Simulation summary

[PBE+U] Eu4OI6 (P6_3mc, hexagonal): a = 10.57 Å, cell length c = 8.146 Å; vs experiment: a = 10.403 Å (single crystal, 293 K, single-crystal X-ray diffraction)
[PBEsol] Nb7Co6 (R-3m), +2% biaxial strain in the (0001) plane: a = 5.013 Å, cell length c = 25.36 Å, crystallographic density D_x = 9.062 g cm⁻³, nearest-neighbor distance averaged over all atoms = 2.521 Å, minimum first-shell distance around Nb = 2.483 Å, maximum first-shell bond length around niobium = 3.165 Å
[PBE] Ba2Zr2Se3Te3 (P-6m2, hexagonal): a = 7.541 Å, cell length c = 6.553 Å, crystallographic density D_x = 5.540 g cm⁻³, nearest-neighbor distance averaged over all atoms = 2.972 Å
[PBE+D3(BJ)] HfSnSSe3 (P3m1), +3% biaxial strain in the (0001) plane: a = 3.854 Å, cell length c = 11.84 Å, crystallographic density D_x = 6.173 g cm⁻³, nearest-neighbor distance averaged over all atoms = 2.677 Å, minimum first-shell distance around S = 2.576 Å, maximum first-shell bond length around sulfur = 2.576 Å
[PBE] W2TeO9 (Cmmm), -1.2% uniaxial strain along [100]: a = 7.344 Å, unit cell dimension b = 12.81 Å, cell length c = 3.827 Å, crystallographic density D_x = 5.896 g cm⁻³, nearest-neighbor distance averaged over all atoms = 1.908 Å, minimum first-shell distance around Te = 1.914 Å
[PBE] InGa2As3 (Imm2, orthorhombic), [001] axis strained uniaxially by +4.5%: a = 4.106 Å, unit cell dimension b = 12.33 Å, cell length c = 6.169 Å, crystallographic density D_x = 5.095 g cm⁻³, nearest-neighbor distance averaged over all atoms = 2.532 Å, minimum first-shell distance around In = 2.665 Å
[PBEsol] BaAl2ZrO6 (R32, rhombohedral): a = 5.346 Å, cell length c = 13.12 Å, crystallographic density D_x = 5.806 g cm⁻³, nearest-neighbor distance averaged over all atoms = 1.995 Å
[PBE] TaCr2 (P6_3/mmc, hexagonal), ε_biax = -1.2% in the (11-20) plane: a = 4.861 Å, cell length c = 7.947 Å, crystallographic density D_x = 11.50 g cm⁻³, nearest-neighbor distance averaged over all atoms = 2.538 Å, minimum first-shell distance around Ta = 2.815 Å, maximum first-shell bond length around tantalum = 3.017 Å; vs experiment: unstrained TaCr2 (C14, P63/mmc): density 11.2 g/cm³; unstrained TaCr2 (P63/mmc): a = 4.925, c = 8.062 Å (diffraction)
[PBEsol] In2Ga2SbBi3 (Pm): a = 4.775 Å, unit cell dimension b = 4.772 Å, cell length c = 9.494 Å, crystallographic density D_x = 8.579 g cm⁻³, nearest-neighbor distance averaged over all atoms = 2.951 Å, lattice angle β of the conventional cell = 90.10 degrees
[PBEsol] wurtzite gallium arsenide (P6_3mc, hexagonal), ε_biax = +1.5% in the (0001) plane: a = 4.070 Å, cell length c = 6.570 Å, crystallographic density D_x = 5.096 g cm⁻³, nearest-neighbor distance averaged over all atoms = 2.476 Å, minimum first-shell distance around Ga = 2.476 Å, maximum first-shell bond length around gallium = 2.485 Å; vs experiment: unstrained GaAs (F-43m): density 5.31 g/cm³ (crystalline); unstrained GaAs (P63mc): a = 3.989, c = 6.564 Å (powder)
[PBE] MnFe4Pt2Ni3 (Pm, monoclinic), [010] axis strained uniaxially by +1%: a = 6.347 Å, unit cell dimension b = 2.693 Å, cell length c = 7.679 Å, crystallographic density D_x = 11.04 g cm⁻³, nearest-neighbor distance averaged over all atoms = 2.525 Å, minimum first-shell distance around Ni = 2.520 Å
[PBE] Sc5InN6 (Cmmm, orthorhombic), ε_biax = +0.75% in the (100) plane: a = 4.530 Å, unit cell dimension b = 13.78 Å, cell length c = 4.585 Å, crystallographic density D_x = 4.918 g cm⁻³, nearest-neighbor distance averaged over all atoms = 2.245 Å, minimum first-shell distance around In = 2.265 Å
[PBEsol] ζ′-Ag2Ga: a = 7.626 Å, cell length c = 2.904 Å, crystallographic density D_x = 9.722 g cm⁻³, nearest-neighbor distance averaged over all atoms = 2.704 Å, minimum first-shell distance around Ag = 2.661 Å, maximum first-shell bond length around silver = 2.953 Å
[PBE] CrCoSi (Pnma, orthorhombic): a = 5.792 Å, unit cell dimension b = 3.656 Å, cell length c = 6.745 Å; vs experiment: a = 5.772, b = 3.664, c = 6.775 Å (powder, Guinier X-ray diffraction, on the paper's own axes)
[PBE+D3(BJ)] Cu2AsBr (P3m1, trigonal): a = 3.944 Å, cell length c = 17.99 Å, crystallographic density D_x = 5.795 g cm⁻³, nearest-neighbor distance averaged over all atoms = 2.405 Å
[PBE] NdPrNi12As7 (P-6, hexagonal): a = 9.392 Å, cell length c = 3.902 Å